Calculated properties

HP-clinoenstatite magnesium metasilicate (-2.25% (001) biaxial strain) was studied in PET-OMat-S (machine-learned potential), where its V/N equals 10 A^3/atom. Experiment gives unstrained MgSiO3 (Pbca) a volume of 10.42 Å³/atom (diffraction). ScSbGa2O6 [Pcc2, No. 27] was studied in PBEsol (remark: doubtful), where its direction-averaged hole mass mh (harmonic mean) equals 1.607 m_0. WO2 [Fm-3m] (+0.5% biaxial strain in the (001) plane) was studied in LDA, where its V/N equals 10 A^3/atom. Experiment gives unstrained WO2 (P21/c) a volume of 11.09 Å³/atom (diffraction). Sc2Cu3Zn [P-3m1] was studied in HSE06 (remark: without LO-TO splitting), where its highest optical phonon frequency at Γ equals 244 cm⁻¹. Within r²SCAN, LuVS4 [C2/c, No. 15] is found to have a lowest optical phonon frequency at Γ (imaginary shown as negative) of 31.42 cm⁻¹. Within M08-SO, HfSnO4 [I-4m2, No. 119] (+1.6% (110) biaxial strain) is found to have a calculated band-gap energy of 7.5 eV. Within MACE-MPA-0 (machine-learned potential), TaRuPt4 [F-43m, No. 216] is found to have a bulk modulus of 253 GPa. AgHg2AlTe4 [I-42m, No. 121] (at 1.5 GPa) was studied in PET-MAD-S 1.6+D3(BJ) (machine-learned potential) (remark: without LO-TO splitting), where its highest optical phonon frequency at Γ equals 311 cm⁻¹. ZnSc4As4S [R3m] was studied in r²SCAN, where its direction-averaged hole mass mh (harmonic mean) equals 2.151 m_0. MgHfZnGa [Pmmm] (+2.25% biaxial strain in the (010) plane) was studied in LDA, where its calculated band-gap energy equals 0.0 eV. Within r²SCAN+D3(BJ), PbMnBr2I2 [C2/m, No. 12] (remark: doubtful) is found to have a direction-averaged hole mass mh (harmonic mean) of 0.633 m_0. Within HSE06, SrMoF6 [P312, No. 149] (-0.8% (11-20) biaxial strain) is found to have a cell length a of 5.454 Å, a lattice constant c of 5.287 Å, a density of 3.591 g cm⁻³, an average nearest-neighbor distance ⟨dNN⟩ of 2.013 Å, a shortest bond length from Sr to its first coordination sphere of 2.435 Å and a longest Sr–X distance (X = first-shell neighbor) of 2.437 Å. InAl4SbAs4 [Imm2, No. 44] was studied in PBEsol, where its calculated band-gap energy equals 0.9 eV. YVSe4 [I41/amd] was studied in r²SCAN, where its direction-averaged hole mass mh (harmonic mean) equals 0.911 m_0. InAl4P4As [R3m, No. 160] (+1% uniaxial strain parallel to [1-100]) was studied in r²SCAN, where its cell length a equals 3.986 Å, its lattice constant c equals 48.49 Å, its density equals 3.168 g cm⁻³, its average nearest-neighbor distance ⟨dNN⟩ equals 2.396 Å, its shortest bond length from In to its first coordination sphere equals 2.493 Å and its longest In–X distance (X = first-shell neighbor) equals 2.555 Å. Mg4S2SeTe [Pm, No. 6] was studied in PET-OMat-S (machine-learned potential), where its isotropic shear modulus μ (Hill approximation) equals 15.79 GPa, its VRH Young's modulus equals 42.39 GPa, its Γ-point frequency of the computational cell's topmost phonon branch equals 340.2 cm⁻¹, its ν (Hill average) equals 0.342, its longitudinal wave speed cL in a polycrystal equals 4.783 km/s and its polycrystalline shear wave velocity equals 2.342 km/s. Cu2ScAlSe4 [I-42m, No. 121] (+0.5% (001) biaxial strain) was studied in r²SCAN, where its calculated band-gap energy equals 1.4 eV. Within LDA, Sn4Ge2SeTe5 [P3m1, No. 156] is found to have a calculated band-gap energy of 0.2 eV. SiGe [P-4m2, No. 115] (+3% uniaxial strain parallel to [100]) was studied in PBEsol, where its energy relative to the unstrained structure equals 8.088 meV/atom and its uniaxial tensile stress (negative in compression) equals 3.962 GPa. antiperovskite Sr3SnO was studied in MACE-MPA-0 (machine-learned potential), where its Γ-point frequency of the computational cell's topmost phonon branch equals 287.3 cm⁻¹. Al4CSO3 [Cmc2_1, No. 36] was studied in PBEsol, where its mean high-frequency relative permittivity equals 4.125 and its static refractive index n(0) averaged over directions equals 2.031. Within HSE12s, Mn2CoZn [P4mm, No. 99] (at 10 GPa) is found to have a calculated band-gap energy of 0.0 eV. Within MS2, Nb2Ga [I4/mmm] is found to have a V/N of 17 A^3/atom. In2BiSbTe4 [P2/m, No. 10] was studied in r²SCAN, where its heat of formation equals -0.2 eV per atom.